Simulation summary

## ordered AlP0.8As0.2 in R3m, rhombohedral
LDA results
C13: 46.63 GPa
C33: 166.3 GPa
C44: 40.19 GPa

## TlGaSSe, As dopant on a S site in a sheet, 25% As substitution
r2SCAN results
remark: doubtful
vacuum work function: 5.89 eV

## TaAsBr, two-dimensional crystal
PBE results
remark: doubtful
vacuum work function: 3.91 eV

## ordered Sn0.5Si0.5O2 (100) in I-4, tetragonal, slab thickness = 10.5 Å
PET-OMAD-S (machine-learned potential) results
surface formation energy: 0.63 J m⁻²

## ordered Zn0.75Cd0.25O in P-43m, cubic
MACE-MPA-0 (machine-learned potential) results
ΔHf: -1.44 eV/atom

## Mn2FeCo2Ni7 in Pm, monoclinic
r2SCAN results
calculated band-gap energy: 0.00 eV

## α-GeSe in Pnma, orthorhombic
HSE03 results
calculated minimum direct band gap: 1.291 eV
experiment: smallest direct gap 1.15 eV (single crystal, room-temperature absorption)

## ordered Mg0.8Cd0.2O in I4/m, tetragonal
PBE results
calculated widest DOS gap near the Fermi level EF: 2.288 eV
calculated energy gap between occupied and unoccupied states: 2.288 eV